{"compound": "Sr2Ca2AsBiO", "space_group": "I4mm", "method": "r2SCAN", "V/N [Å³/atom]": 26.9}
{"compound": "TaNbW2Co8", "space_group": "P3m1", "method": "r2SCAN", "DOS near E_F (about ±0.4 eV) [states/eV per atom]": 1.393}
{"compound": "BaAl2PbO6", "space_group": "R-3", "method": "PBEsol", "ΔE_f [eV per atom]": -2.41}
{"compound": "Ni9AuSn2", "space_group": "P-3m1", "method": "AM05", "DOS near E_F (about ±0.4 eV) [states/eV per atom]": 1.288}
{"compound": "Sr3MgFe2O9", "space_group": "P3m1", "method": "r2SCAN", "directionally averaged hole effective mass (harmonic mean) [m₀]": 1.301, "largest atomic spin magnetic moment [Bohr magnetons]": 2.467}
{"compound": "PdAu2In", "space_group": "P3m1", "system": "-2.25% [11-20] uniaxial strain", "method": "r2SCAN", "remark": "doubtful", "total energy per atom referenced to zero strain [meV per atom]": -0.676}
{"compound": "Rb2LiNF6", "space_group": "Fm-3m", "method": "HSE06", "V/N [Å³/atom]": 13.2}
{"compound": "NiAs-type NbS", "space_group": "P63/mmc", "method": "AM05", "incompressibility [GPa]": 205}
{"compound": "Ir2PtMn", "space_group": "Pmmm", "system": "on the lattice of Co2PtMn", "method": "PBEsol", "mean nearest-neighbour distance [Å]": 2.482, "mean bond length between the Ir site and its 12 nearest neighbours [Å]": 2.546}
{"compound": "La2Zn5Sn3", "space_group": "P-4m2", "system": "in the La2Zn5Ga3 lattice", "method": "LDA", "DOS near E_F (about ±0.2 eV) [states/eV per atom]": 0.329}
{"compound": "Pb2NbO4", "space_group": "I4/mmm", "method": "MACE-MPA-0 (machine-learned potential)", "elastic stiffness coefficient c11 [GPa]": 201.2, "elastic stiffness coefficient c12 [GPa]": 52.20, "elastic stiffness coefficient c13 [GPa]": 65.97, "elastic stiffness coefficient c33 [GPa]": 127.8, "elastic stiffness coefficient c44 [GPa]": -243.1}
{"compound": "CoI3", "space_group": "C2/m", "method": "rev-vdW-DF2", "directionally averaged hole effective mass (harmonic mean) [m₀]": 1.421}
{"compound": "Ba2Sr2Se3Te", "space_group": "I4/mmm", "system": "at 4 GPa", "method": "PBEsol", "directionally averaged hole effective mass (harmonic mean) [m₀]": 0.340}
{"compound": "orthorhombic BaCu2Se2", "system": "under biaxial strain of +3% in the (001) plane", "method": "GW (G0W0@r²SCAN)", "theoretical E_gap [eV]": 1.12, "experimental value": "unstrained BaCu2Se2 (Pnma): band gap = 1.63 eV (diffuse reflectance)"}
{"compound": "TiNi5", "space_group": "Cmmm", "method": "r2SCAN", "V/N [Å³/atom]": 11.1}
{"compound": "Sn3SeTe2", "space_group": "I4/mmm", "method": "SevenNet-0 (machine-learned potential)", "V/N [Å³/atom]": 31.3}
{"compound": "Y3VO6", "space_group": "R3", "method": "r2SCAN", "net magnetization [μB/atom]": 0.20}
{"compound": "germanium diselenide", "space_group": "I-42d", "system": "under biaxial strain of -1.5% in the (110) plane", "method": "LDA", "remark": "doubtful: it relaxed to a cell whose proportions differ from the given one's by over 8%", "V/N [Å³/atom]": 24.9}
{"compound": "EuHg", "space_group": "R-3m", "method": "mBEEF", "remark": "doubtful: it includes the strain energy of another functional's geometry", "E − E(CsCl-type) [meV per atom]": 159.6}
{"compound": "In2Ga2AsSb3", "space_group": "R-3m", "system": "in the In2Ga2PSb3 lattice", "method": "PBEsol", "elastic stiffness coefficient c44 [GPa]": 34.81, "Voigt-Reuss-Hill Poisson ratio ν_VRH": 0.351, "speed of sound (longitudinal, polycrystalline) [km s⁻¹]": 3.770, "polycrystalline transverse sound velocity [km s⁻¹]": 1.807, "θ_D^el [K]": 211.3}
{"compound": "Co3GaAl2In", "space_group": "C2/m", "system": "-3% biaxial strain in the (001) plane", "method": "PBEsol", "d_max from Ga to its first coordination shell [Å]": 2.455, "out-of-plane strain ε_⊥ for the (001) orientation [%]": 2.050}
{"compound": "CuZrP2", "space_group": "P4/nmm", "system": "at 1.5 GPa", "method": "r2SCAN", "V/N [Å³/atom]": 14.9}
{"compound": "manganese sulfide", "space_group": "P63/mmc", "method": "PBEsol", "remark": "not the ground state", "net magnetization [μB/atom]": 1.00}
{"compound": "NbCoNO", "space_group": "P4/nmm", "method": "PBEsol", "V/N [Å³/atom]": 9.2}